Compound  Symmetry  Case  Theory  Remark  Result  experiment
orthorhombic chrome carbide (Cr₃C₂)  Pnma, #62  (001) face, Cr-terminated, with Cr and C beneath and, on the other side, C-terminated, with Cr and Cr beneath  r2SCAN  -  average surface energy 2.32 J m-2; mean tensile surface stress averaged over in-plane directions 0.3 N/m  -
ferroelectric orthorhombic hafnium oxide  -  Zr dopant on a Hf site next to a Ti dopant on a Hf site (ZrHf–TiHf)  PBE0  the host may rearrange around Ti_Hf(+2)  binding energy ((Ti_{Hf}-Zr_{Hf})•• from Ti_{Hf}•• + Zr_{Hf}×, isolated defects minus complex) 0.00 eV  -
rutile molybdenum dioxide  -  -  r2SCAN+U  -  magnetic moment 0.7 μ_B/atom  -
Cu2HgIn2S5  Cm  (100) surface, ending in CuS over InS  r2SCAN  -  work function 5.7 eV  -
GdV₀.₇₅Ga₀.₂₅O₃  Pnma, #62  randomly substituted solid solution  r2SCAN+U  -  ΔE_mix 1.5 meV atom⁻¹; solid-solution interaction parameter W 0.039 eV per shared site; total spin moment per atom 1.10 μ_B/atom; density ρ 7.56 g/cm³; unit-cell volume increase over the Vegard value 0.0 %  -
TiCoP  Pnma  neutral Ti vacancy, Ti-rich  r2SCAN  -  defect formation energy 3.5 eV  -
ZnO₀.₉₆₉S₀.₀₃₁  F-43m, #216  randomly substituted solid solution  r2SCAN  -  ΔE_mix 10.1 meV atom⁻¹; solid-solution interaction parameter W 0.680 eV per shared site; density ρ 5.68 g/cm³; unit-cell volume increase over the Vegard value -0.2 %  -
tetragonal CuMg₂AlSe₄  I-42m, #121  Si dopant on an Al site (SiAl), defect formation energy minimized over growth conditions  r2SCAN with HSE06 band edges  further charges may be stable  defect formation energy at the valence band maximum (q = +1) -0.50 eV; defect formation energy at the valence band maximum (q = 0) 1.71 eV; defect formation energy at the valence band maximum (q = -1) 3.90 eV  -
NaCl-type yttrium monotelluride  -  (111) face, terminated by half a layer of Y, with Te beneath  r2SCAN+rVV10  -  work function 3.0 eV  -
InN0.977Sb0.023  P63mc  random alloy  r2SCAN  -  formation energy per atom -0.1 eV/atom  -
Ca5Ga2Sb6  Pbam  (010) surface, ending in Sb over Ga, from the bulk band edges  HSE06  -  electron affinity (EA) 3.3 eV  -
orthorhombic ordered CdTe₀.₇₅Se₀.₂₅  Pmm2, #25  Se vacancy (VSe)  DD-RSH-CAM  further charges may be stable  transition level ε(+2/0) measured from the VBM 1.03 eV; transition level ε(+2/0) measured down from the CBM 0.75 eV  -
monoclinic Cu₂ZnSiTe₂Se₂  C2, #5  (110) face, terminated by half a layer of Zn, with Se beneath, from the bulk band edges  HSE06  -  ionization potential (IP) 5.7 eV  -
tetragonal CuMg₂GaSe₄  I-42m, #121  N dopant on a Se site (NSe)  r2SCAN with HSE06 band edges  further charges may be stable  zero-phonon transition energy for electron capture by the q = 0 defect 1.54 eV; Franck–Condon shift for electron capture at charge 0 0.21 eV; mean phonon energy ħω for electron capture at q = 0 45 meV; classical NMP barrier (e⁻ capture, initial charge state 0) 2.16 eV; emission peak energy for radiative electron capture in charge state 0 1.33 eV; emission bandwidth at 300 K for electron capture by a center of charge 0 0.27 eV  -
D022 HfGa₃  I4/mmm, #139  -  r2SCAN  -  cell volume per atom 17 Å³/atom  volume 17.01 Å³/atom (diffraction)
monoclinic Sr₂ZnBiP  P2₁/m, #11  (100) face, P-terminated, with Sr beneath  r2SCAN+rVV10  -  outward shift δz of outer P atoms with respect to mid-slab 0.12 angstrom  -
cubic scandium oxide  Ia-3, #206  O vacancy next to an Al dopant on a Sc site (VO–AlSc)  PBE0  -  binding energy ((Al_{Sc}-V_{O})•• from Al_{Sc}× + V_{O}••, isolated defects minus complex) 0.61 eV; binding energy ((Al_{Sc}-V_{O})• from Al_{Sc}× + V_{O}•, isolated defects minus complex) 0.25 eV; binding energy ((Al_{Sc}-V_{O})× from Al_{Sc}× + V_{O}×, isolated defects minus complex) 0.07 eV; binding energy ((Al_{Sc}-V_{O})′ from Al_{Sc}× + V_{O}′, isolated defects minus complex) 0.06 eV  -
triclinic barium zinc pyrophosphate (BaZnP₂O₇)  P-1, #2  Zn vacancy (VZn)  HSE06  further charges may be stable  transition level ε(+2/0) measured from the VBM 1.03 eV; transition level ε(+2/0) measured down from the CBM 5.48 eV; transition level ε(0/−1) measured from the VBM 1.47 eV; transition level ε(0/−1) measured down from the CBM 5.04 eV; transition level ε(−1/−2) measured from the VBM 1.66 eV; transition level ε(−1/−2) measured down from the CBM 4.85 eV  -
orthorhombic K₂LiInAs₂  Cmce, #64  Li vacancy (VLi)  DD-RSH-CAM  -  transition level ε(0/−1) measured from the VBM 0.07 eV; transition level ε(0/−1) measured down from the CBM 1.66 eV  -
wurtzite zinc oxide  -  Cu dopant on a Zn site next to an Al dopant on a Zn site (CuZn–AlZn)  r2SCAN  -  minimum energy found with respect to the nearest pair for charge 0 and defect–defect distance 4.56 Å 0.19 eV  -
α-alumina  -  Mg dopant on an Al site next to a C dopant on an Al site (MgAl–CAl)  PBE0  C_Al–Mg_Al(-4) has rearranged away from the named sites; the host may rearrange around C_Al–Mg_Al(-4); C_Al–Mg_Al(-4) may not be converged; the host may rearrange around C_Al(-3)  binding energy ((C_{Al}-Mg_{Al})′′′′ from C_{Al}′′′ + Mg_{Al}′, isolated defects minus complex) -0.78 eV  -
CdZn3Se4  P-4m2  (001) surface, ending in half a plane of Zn over Se and Cd, from the bulk band edges  r2SCAN+rVV10  -  electron affinity (EA) 4.1 eV  -
monoclinic La₂AgP₂O  C2/m, #12  (40-3) face, P-terminated, with O beneath, from the bulk band edges  HSE06  -  electron affinity (EA) 3.3 eV  -
monoclinic BiSbTe₃  P2/m, #10  Bi–Sb exchange defect, charge: 0  r2SCAN+rVV10  -  E_f (close antisite pair) -0.01 eV  -
benitoite-type BaSi₄O₉  -  O vacancy (VO), 12l Wyckoff site, x = 0.11, y = 0.44, z = 0.11  r2SCAN with HSE06 band edges  further charges may be stable  emission bandwidth at 300 K for electron capture by a center of charge +1 0.90 eV  -
orthorhombic BaY₂ZnO₅  Pnma, #62  (011) face, Zn-terminated, with O beneath, from the bulk band edges  r2SCAN  -  electron affinity (EA) 0.9 eV  -
Ca5Si2N6  C2/m  Si vacancy, site 4i at 0.33 0 0.43  r2SCAN with HSE06 band edges  -  emission bandwidth at 300 K for electron capture by a center of charge -3 0.46 eV  -
orthorhombic germanium diarsenide (GeAs₂)  Pbam, #55  neutral Ge vacancy (VGe), 4g position, fractional coordinates 0.08, 0.14, 0, Ge-rich chemical potential  r2SCAN+rVV10  ends as As on Ge's site beside a vacancy of As  defect formation energy 1.6 eV  -
BaTiO3  Amm2  Ti vacancy, in the growth that favours it most  r2SCAN with HSE06 band edges  By its imaginary polar vibration the perfect crystal would distort at 0 K, and these numbers are for the undistorted form  formation energy with the Fermi level at midgap 1.56 eV  -
Na3Al(HPO4)(PO4)(OH)  C2/m  (100) surface, ending in half a plane of Na over 2 O, from the bulk band edges  HSE06  -  electron affinity (EA) 0.7 eV  -
Pr3AlN  Pm-3m  (100) surface, ending in Pr2N over PrAl  r2SCAN+rVV10  -  work function 3.0 eV  -
orthorhombic BaSiN₂  Cmce, #64  N vacancy (VN), 8f site at (0, 0.1, 0.42)  r2SCAN with HSE06 band edges  -  transition level ε(0/−1) measured from the VBM 3.19 eV; transition level ε(0/−1) measured down from the CBM 0.93 eV  -